Computed values

At the HSE06@PBE level, HfZrO4 (P-4m2, no. 115) (-1.5% biaxial strain in the (001) plane) shows a calculated smallest direct gap of 6.507 eV. According to r2SCAN, tetrataenite (NiFe) has a net moment of 1.76 μB per atom. Experiment gives Fe0.5Ni0.5 (alloy, Fm-3m) a saturation moment per atom of 1.65 μB (magnetisation). According to SevenNet-l3i5 (machine-learned potential), PbSn2Se3 (P-3m1, no. 164) (-4.5% uniaxial strain along [0001], other dimensions held) has an energy relative to the unstrained cell of 11.49 meV/atom and a uniaxial stress, positive in tension of -2.895 GPa. At the r2SCAN+D3(BJ) level, CsPbF3 (Pm-3m) (on the lattice of CsCaF3) (remark: doubtful) shows a hole mass (harmonic mean over directions) of 0.237 m_e. According to PBE, BaS (P63/mmc, no. 194) (+2.4% uniaxial strain along [1-100]) (remark: without LO-TO splitting) has a top optical phonon of 233 cm⁻¹. Experimentally, unstrained BaS (Fm-3m) has a highest zone-centre phonon of 150 cm⁻¹ (infrared reflection TO mode). At the PBEsol level, Cd2HgS3 (I-4m2, no. 119) (-1% biaxial strain in the (001) plane) shows a lowest optical phonon at the zone centre (negative if imaginary) of 30.87 cm⁻¹. At the PW91 level, Hf6ZrC7 (R-3m, no. 166) shows a density of states within about 0.4 eV of the Fermi level of 0.151 states/eV per atom. According to HSE06, CrTiCN (P4/mmm, no. 123) has a largest spin moment on one atom of 2.260 μB. According to PBEsol, a freestanding sheet of Bi2As2SeS3Te2 (on the lattice of Bi2Sb2SeS3Te2) (remark: doubtful) has an ionization potential of 5.76 eV. At the LAK level, PtHgIn (R3m, no. 160) (remark: doubtful: it includes the strain energy of another functional's geometry) shows an energy relative to the P3m1 order with 67% unlike pairs of -2.429 meV/atom. At the rev-vdW-DF2 level, MnPSe3 (C2/m) shows a density of 4.695 g/cm³, a mean distance to the nearest neighbour of 2.323 Å, a lattice constant a of 6.301 Å, a lattice constant b of 10.92 Å, a lattice constant c of 6.948 Å and a β of the conventional cell of 107.2 °. At the PBE0@PBE level, InP3O9 (Cc, no. 9) (+1.6% biaxial strain in the (001) plane, other dimensions held) shows a calculated band gap of 6.88 eV. Experimentally, unstrained InP3O9 (phase not stated) has a band gap of 5.6 eV.